Computed values

With r²SCAN, we obtain for orthorhombic CdHg₄S₅ in Imm2 a lattice constant a of 4.195 Å, a lattice constant b of 20.95 Å and a lattice constant c of 5.921 Å.

With GGA-PBEsol, we obtain for tetragonal Zn₃S₂Se in I4̄m2 (under -1.5% of biaxial strain in the (001) plane) a lattice constant a of 3.794 Å and a lattice constant c of 16.62 Å.

With GGA-PBE, we obtain for the point defect Cd(Pt) in Pt (1 in 27) a lattice constant a of 3.978 Å, a mean distance from the doped site to its 12 nearest neighbours of 2.819 Å and a change in volume per atom of 0.722 %.

With GGA-PBEsol, we obtain for BiMn2SbO6 in R3 a lattice constant a of 5.519 Å and a lattice constant c of 13.72 Å.

Calculations on S substituting for F (next to 1 Hg) in Cs2HgF4 in I4/mmm (under -1.5% of biaxial strain in the (001) plane (on the ordered crystal's own axes), 1 in 20) with LDA yield a lattice constant a of 4.469 Å, a lattice constant c of 14.45 Å, a mean distance from the doped site to its nearest neighbour of 2.309 Å and a change in volume per atom of 1.626 %.

With PBE+D3(BJ), we obtain for GaSe in P-6m2 a lattice constant a of 3.780 Å, a lattice constant c of 15.86 Å, a density of 5.030 g/cm³, a mean distance to the nearest neighbour of 2.467 Å and a mean spacing of the layers of 7.931 Å. Measurements on GaSe (P-6m2) find a = 3.75, c = 15.9 Å (ε). Measurements on GaSe (hexagonal) find a density of 5.03 g/cm³ (300 K).

With GGA-PBEsol, we obtain for the point defect Ag(Pt) (site 3 of 4) in monoclinic Pt₄GeSi₃ in Pm (1 in 16) a lattice constant a of 5.644 Å, a lattice constant b of 3.630 Å, a lattice constant c of 5.981 Å, a mean distance from the doped site to its 10 nearest neighbours of 2.711 Å and a change in volume per atom of 0.646 %.

Calculations on the point defect Ge(In) in trigonal InGa₃Se₂S₂ in P3m1 (1 in 4) with PBE+D3(BJ) yield a lattice constant a of 3.752 Å, a lattice constant c of 15.93 Å, a mean distance from the doped site to its 4 nearest neighbours of 2.462 Å and a change in volume per atom of -0.537 %.

With GGA-PBEsol, we obtain for S substituting for I in AgI in Fm-3m (25% S) a lattice constant a of 5.801 Å, a mean distance from the doped site to its 6 nearest neighbours of 2.901 Å and a change in volume per atom of -8.920 %.

With rev-vdW-DF2, we obtain for TiPtS2Se2 in P-3m1 a lattice constant a of 3.552 Å and a lattice constant c of 10.99 Å.

Calculations on epsilon-Ag₃Sn in Pmmn with GGA-PBEsol yield a lattice constant a of 4.787 Å, a lattice constant b of 5.924 Å, a lattice constant c of 5.123 Å, a density of 10.11 g/cm³, a mean distance to the nearest neighbour of 2.918 Å and a shortest distance between two atoms of 2.909 Å. As measured, it has a = 2.99, c = 4.81 Å (on the paper's own axes) and a density of 9.93 g/cm³ (Cu3Ti type (oP8)).

With r²SCAN, we obtain for tetragonal InAl₂Sb₃ in I4̄m2 a lattice constant a of 4.463 Å and a lattice constant c of 18.86 Å.

Calculations on the point defect Sb(Si) in quartz (SiO₂) in P3₁21 (16.7% Sb) with GGA-PBEsol yield a lattice constant a of 4.997 Å, a lattice constant c of 5.754 Å, a mean distance from the doped site to its 4 nearest neighbours of 1.989 Å and a change in volume per atom of 5.930 %.

With GGA-PBEsol, we obtain for tetragonal BaIn₂SiGe in I4mm a lattice constant a of 4.594 Å, a lattice constant c of 12.00 Å, a density of 6.131 g/cm³, a mean distance to the nearest neighbour of 2.867 Å and a shortest distance between two atoms of 2.605 Å.

Calculations on Tl3As5O9 in P31m with rev-vdW-DF2 yield a lattice constant a of 8.405 Å, a lattice constant c of 5.423 Å, a density of 5.665 g/cm³, a mean distance to the nearest neighbour of 1.942 Å and a mean spacing of the layers of 5.423 Å.

With GGA-PBE, we obtain for the point defect Sr(Y) in CaCu5-type YNi₅ (1 in 6) a lattice constant a of 4.915 Å, a lattice constant c of 3.958 Å, a mean distance from the doped site to its 18 nearest neighbours of 3.088 Å and a change in volume per atom of 1.074 %.

Calculations on trigonal InGaN₂ in P3m1 with GGA-PBEsol yield a lattice constant a of 3.356 Å and a lattice constant c of 5.503 Å.

With GGA-PBEsol, we obtain for orthorhombic SnGe₅ in Imm2 a lattice constant a of 4.116 Å, a lattice constant b of 12.35 Å, a lattice constant c of 5.835 Å, a density of 5.393 g/cm³, a mean distance to the nearest neighbour of 2.488 Å and a shortest distance between two atoms other than H of 2.463 Å.

Calculations on rhombohedral Bi in R3̄m with LDA yield a lattice constant a of 4.500 Å, a lattice constant c of 11.51 Å, a density of 10.32 g/cm³, a mean distance to the nearest neighbour of 3.063 Å and a shortest distance between two atoms of 3.063 Å. Measurements on it find a = 4.55, c = 11.85 Å (R-3m) and a density of 9.8 g/cm³ (rhombohedral, 298 K).

With PBE+D3(BJ), we obtain for 2H-SnS₂ in P3̄m1 (under +1.6% of biaxial strain in the (0001) plane) a lattice constant a of 3.728 Å and a lattice constant c of 5.715 Å. As measured, unstrained SnS2 (CdI2 type, P-3m1) has a = 3.62, c = 5.85 Å.

Calculations on the point defect Zn(Au) (site 2 of 3) in trigonal Au₅CuSn₆ in P3̄m1 (6.67% Zn) with r²SCAN yield a lattice constant a of 4.330 Å, a lattice constant c of 16.37 Å, a mean distance from the doped site to its 8 nearest neighbours of 2.798 Å and a change in volume per atom of -0.185 %.

Calculations on Ta substituting for Mo (site 3 of 3) in WMo3S4Te4 in Pm (1 in 6) with rev-vdW-DF2 yield a lattice constant a of 5.801 Å, a lattice constant b of 3.350 Å, a lattice constant c of 13.54 Å, a mean distance from the doped site to its 6 nearest neighbours of 2.611 Å and a change in volume per atom of 0.584 %.

With GGA-PBE, we obtain for orthorhombic CoCuSi₂ in Pmc2₁ a lattice constant a of 3.358 Å, a lattice constant b of 5.764 Å, a lattice constant c of 5.245 Å, a density of 5.843 g/cm³, a mean distance to the nearest neighbour of 2.306 Å and a shortest distance between two atoms of 2.268 Å.

Calculations on Hg5STe4 in Imm2 with GGA-PBEsol yield a lattice constant a of 4.531 Å, a lattice constant b of 22.64 Å, a lattice constant c of 6.353 Å, a density of 7.874 g/cm³, a mean distance to the nearest neighbour of 2.707 Å and a mean distance from Hg to its 4 nearest neighbours of 2.771 Å.

With GGA-PBE, we obtain for α-Li₂O a lattice constant a of 4.626 Å, a density of 2.005 g/cm³, a mean distance to the nearest neighbour of 2.003 Å and a mean distance from O to its 8 nearest neighbours of 2.003 Å. Experiment gives it a = 4.611 Å (anti-fluorite, 298 K) and a density of 2013 kg/m³ (298 K).

Calculations on orthorhombic Sb₂Se₃ with rev-vdW-DF2 yield a lattice constant a of 11.90 Å, a lattice constant b of 4.021 Å, a lattice constant c of 11.44 Å, a density of 5.832 g/cm³, a mean distance to the nearest neighbour of 2.702 Å and a mean spacing of the layers of 5.948 Å. As measured, it has a = 11.781, b = 3.977, c = 11.631 Å (powder X-ray diffraction, on the paper's own axes) and a density of 5.81 g/cm³ (orthorhombic, 298 K).

With GGA-PBE, we obtain for trigonal HfTa₂C₃ in P3̄m1 a lattice constant a of 3.205 Å and a lattice constant c of 7.847 Å.

Calculations on the point defect B(C) (site 3 of 3) in orthorhombic Si₆C₅Ge in Pmm2 (20% B) with r²SCAN yield a lattice constant a of 3.103 Å, a lattice constant b of 9.838 Å, a lattice constant c of 4.731 Å, a mean distance from the doped site to its 4 nearest neighbours of 2.027 Å and a change in volume per atom of 3.445 %.

With GGA-PBEsol, we obtain for the point defect Ni(Co) in full-Heusler FeCo₂In (1 in 16) a lattice constant a of 5.890 Å, a mean distance from the doped site to its 8 nearest neighbours of 2.566 Å and a change in volume per atom of 0.345 %.

With GGA-PBE, we obtain for the point defect Zn(As) in tetragonal Fe₄AsP in P4mm (12.5% Zn) (remark: not the ground state) a lattice constant a of 3.512 Å, a lattice constant c of 5.852 Å, a mean distance from the doped site to its 9 nearest neighbours of 2.481 Å and a change in volume per atom of -1.428 %.

With r²SCAN, we obtain for the point defect Ge(Al) (site 7 of 7) in monoclinic InAl₇N₄P₄ in Cm (14.3% Ge) a lattice constant a of 24.03 Å, a lattice constant b of 3.501 Å, a lattice constant c of 6.142 Å, a mean distance from the doped site to its 2 nearest neighbours of 2.184 Å and a change in volume per atom of 1.903 %.

Calculations on the point defect P(Se) in tetragonal LaCuOSe in P4/nmm (1 in 8) with GGA-PBE yield a lattice constant a of 4.068 Å, a lattice constant c of 8.850 Å, a mean distance from the doped site to its 4 nearest neighbours of 2.326 Å and a change in volume per atom of -0.397 %.